{"compound": "tetragonal MgNi₂O₄", "space_group": "I4₁/amd", "method": "Boltzmann equation in r2SCAN+U", "relative contribution of phonon coherences to the lattice thermal conductivity at 300 K (BTE, r2SCAN+U) [%]": 2.30, "average frequency-normalised phonon broadening at 300 K at the r2SCAN+U level [%]": 0.9}
{"compound": "tetragonal Ba₄Hf₃O₁₀", "space_group": "I4/mmm", "method": "DFT-r2SCAN", "enthalpy of formation [eV atom⁻¹]": -3.56}
{"compound": "scheelite-type YVO₄", "method": "r2SCAN+rVV10", "incompressibility [GPa]": 160, "measured": "bulk modulus 138 GPa (powder, high-pressure XRD)"}
{"compound": "2H-SnS₂", "system": "temperature: 600, bands: hse06, carriers: holes, doping: 19", "method": "perturbation theory (r2SCAN)", "ε∞ (AMSET input)": 6.7}
{"compound": "cryptomelane KMn₆O₁₂", "space_group": "I4/m", "method": "HSE06, on the structure from r2SCAN+U, of the electrons alone, at long wavelengths", "refractive index": 2.466, "n_max − n_min": 0.409}
{"compound": "NaYO2", "space_group": "C2/c", "method": "DFT-r2SCAN", "highest Γ-point phonon frequency without LO–TO splitting [cm-1]": 555, "phonon frequency ω of the strongest Raman-active mode with 120 < ω < 400 cm⁻¹ [cm-1]": 366, "differential Raman cross-section per unit volume of the most intense peak between 120 and 400 cm⁻¹ [10⁻⁹ per cm and steradian]": 17.0, "peak area of the strongest Raman mode in the 120–400 cm⁻¹ region normalized to the area of the entire spectrum [%]": 14, "total Raman efficiency S_tot in the 120–400 cm⁻¹ window without LO lines [10⁻⁹ per cm and steradian]": 79.1}
{"compound": "double perovskite NiMnIn₂O₆", "method": "r2SCAN+rVV10", "remark": "the magnetic order is undecided", "highest magnetic moment on any atom [μ_B]": 2.54, "μ0M [T]": 0.00, "energetic preference for ferromagnetism over the lowest-lying alternative ordering [meV per magnetic atom]": 0.0, "measured": "ordered moment 3 μB (for Mn, 1.5 K, neutron powder diffraction)"}
{"compound": "chalcopyrite CuGaS₂", "space_group": "I4̄2d", "method": "the RPA on the bulk modulus (on r2SCAN's orbitals)", "B_RPA [GPa]": 81, "measured": "bulk modulus 96 GPa"}
{"compound": "PtSbTe", "space_group": "P213", "method": "r2SCAN+rVV10", "theoretical density [g/cc]": 10.35, "energy above the convex hull of competing phases [meV/atom]": 48, "atomisation energy per atom [eV atom⁻¹]": 4.20, "electronic density of states at the Fermi level N(EF) [per eV per atom]": 0.43}
{"compound": "monoclinic K₂CeMnO₄", "space_group": "P2/c", "method": "r2SCAN+U", "remark": "the magnetic order is undecided", "highest magnetic moment on any atom [μ_B]": 4.29, "μ0M [T]": 0.00, "energetic preference for ferromagnetism over the lowest-lying alternative ordering [meV per magnetic atom]": 0.0}
{"compound": "rhombohedral AuCrTe₂", "space_group": "R3m", "method": "DFT-r2SCAN", "remark": "the magnetic order is undecided", "highest magnetic moment on any atom [μ_B]": 3.33, "μ0M [T]": 0.00, "Fermi-level spin polarization magnitude [%]": 0.00, "energetic preference for ferromagnetism over the lowest-lying alternative ordering [meV per magnetic atom]": -3}
{"compound": "monoclinic Sr₅Ge₂N₆", "space_group": "C2/c", "system": "(111̄) facet", "method": "DFT-r2SCAN", "γ_surf [J/m²]": 0.86}
{"compound": "rhombohedral MgHgO₂", "space_group": "R3̄m", "method": "DFT-HSE06", "mean atomic volume [Å³/atom]": 13.4}
{"compound": "tetragonal Zn₅TeSe₄", "space_group": "I4̄m2", "method": "DFT-r2SCAN", "phonon thermal conductivity κph in the direction where it is highest, from the Boltzmann equation with r2SCAN at 300 K [W/(m·K)]": 12.83}
{"compound": "orthorhombic BaSiN₂", "space_group": "Cmce", "method": "DFT-HSE06", "computed electronic band gap [eV]": 4.15, "measured": "optical gap 4.1 eV (roughly, at an unstated temperature)"}
{"compound": "tetragonal TiSn₂O₄", "space_group": "P4₂/mbc", "system": "temperature: 300", "method": "Boltzmann equation in the hybrid HSE06", "average fractional linewidth Γ/ω at T = 300 K from the HSE06 phonon BTE [%]": 9.20}